Simulation summary

tetragonal Sr2SbNbO6 (P4/mmm, tetragonal)
functional: PET-OMat-S (machine-learned potential)
V/N: 14.7 Å³ per atom

tetragonal Fe (I4/mmm, tetragonal)
functional: MEAM (force field)
remark: doubtful
V/N: 11.8 Å³ per atom
experiment: Fe (Im-3m): volume = 11.77 Å³/atom (300 K, diffraction)

hexagonal ZnS (P6_3/mmc, hexagonal)
functional: WC
V/N: 16.4 Å³ per atom
experiment: ZnS (16-layer polytype, P63mc): volume = 19.78 Å³/atom (diffraction)

CoNiSn2 (Pnnm)
functional: GGA-PBEsol
V/N: 16.6 Å³ per atom

hexagonal NbAuLi2O4 (P-6m2, hexagonal)
functional: MACE-MPA-0 (machine-learned potential)
V/N: 14.5 Å³ per atom

orthorhombic ZrMoS4 (Cmmm, orthorhombic)
functional: PET-OMAD-S (machine-learned potential)
V/N: 20.2 Å³ per atom

trigonal GeBi3SbS7 (P3m1, trigonal), biaxial ε∥ = -1%, (0001) plane
functional: DFT-LDA
V/N: 22.9 Å³ per atom

corundum-type Ti2O3 (R-3c, rhombohedral), [0001] axis strained uniaxially by +0.5%
functional: MACE-MPA-0 (machine-learned potential)
V/N: 10.6 Å³ per atom
experiment: unstrained Ti2O3 (R-3c): volume = 10.44 Å³/atom (diffraction)

BaMnSb2 (I4/mmm), +1.5% uniaxial strain along [110]
functional: SevenNet-0 (machine-learned potential)
V/N: 31.2 Å³ per atom
experiment: unstrained BaMnSb2 (I4/mmm): volume = 31.22 Å³/atom (diffraction)

tetragonal VTaS5 (I4mm, tetragonal)
functional: PET-OMAD-S (machine-learned potential)
V/N: 30.8 Å³ per atom

Si8Ge7C (F-43m)
functional: GGA-PBEsol
V/N: 19.8 Å³ per atom

trigonal GeSiCSn (P3m1, trigonal), [11-20] axis strained uniaxially by -0.8%
functional: GGA-PBE
V/N: 18.9 Å³ per atom

hexagonal Rh3LuB2 (P6/mmm, hexagonal)
functional: GGA-PBEsol
V/N: 12.7 Å³ per atom

WN (P63/mmc), -4.5% biaxial strain in the (0001) plane
functional: GGA-PBE
V/N: 9.6 Å³ per atom
experiment: unstrained WN (P-6m2): volume = 10.23 Å³/atom (diffraction)

2H-SiC (P63mc)
functional: MACE-MPA-0 (machine-learned potential)
V/N: 10.6 Å³ per atom
experiment: volume = 10.34 Å³/atom (diffraction)

TiGeSiO6 (P2), -3% biaxial strain in the (001) plane
functional: GGA-PBEsol
V/N: 16.3 Å³ per atom

tetragonal CoRu2Nb (P4/mmm, tetragonal)
functional: r²SCAN
V/N: 13.7 Å³ per atom

tetragonal Hf2TiC2N (I4mm, tetragonal), [110] axis strained uniaxially by -4.5%
functional: MACE-MPA-0 (machine-learned potential)
V/N: 11.2 Å³ per atom

CuAu-I ordered In0.5Ga0.5As
functional: GGA-PBE
V/N: 26.8 Å³ per atom

β-RuTa
functional: optB88-vdW
V/N: 16.0 Å³ per atom
experiment: volume = 16.19 Å³/atom (diffraction)

orthorhombic AlScYN3 (Imm2, orthorhombic), P = 8 GPa
functional: MACE-MPA-0+D3(BJ) (machine-learned potential)
V/N: 11.0 Å³ per atom

trigonal ordered ScIn0.5Ga0.5O3 (P-3m1, trigonal)
functional: r²SCAN
V/N: 12.3 Å³ per atom

beta-Si3N4, biaxial ε∥ = +1%, (10-10) plane
functional: SevenNet-0+D3(BJ) (machine-learned potential)
V/N: 10.6 Å³ per atom
experiment: unstrained Si3N4 (P63/m): volume = 10.39 Å³/atom (150 K, diffraction)

cubic WCuSr2S6 (Fm-3m, cubic)
functional: PET-OMat-S (machine-learned potential)
V/N: 21.8 Å³ per atom

Ti5C2N3 (I4/mmm), -0.5% biaxial strain in the (110) plane
functional: GFN1-xTB (tight binding)
V/N: 9.4 Å³ per atom

Janus SnSSe
functional: PET-OMAD-S+D3(BJ) (machine-learned potential)
V/N: 22.3 Å³ per atom

hexagonal Ru2Ta4C3N3 (P-62m, hexagonal), biaxial ε∥ = +3%, (10-10) plane
functional: PET-OMAD-S (machine-learned potential)
V/N: 10.9 Å³ per atom

tetragonal AgSrSeH (P4/nmm, tetragonal)
functional: PBEsol+D3(BJ)
V/N: 17.9 Å³ per atom

cubic ordered NaBr0.75Cl0.25 (Pm-3m, cubic), biaxial ε∥ = +1%, (001) plane
functional: SCAN
V/N: 25.0 Å³ per atom

tetragonal NbBiBa2O6 (P4/mmm, tetragonal), P = 8 GPa
functional: DFT-LDA
V/N: 14.7 Å³ per atom

cubic Ta (Im-3m, cubic), biaxial ε∥ = +3%, (110) plane
functional: GGA-PBEsol
V/N: 18.2 Å³ per atom
experiment: unstrained Ta (Im-3m): volume = 18.06 Å³/atom (diffraction)

EuRh6Ge4 (P-6m2)
functional: PBE+U
V/N: 16.1 Å³ per atom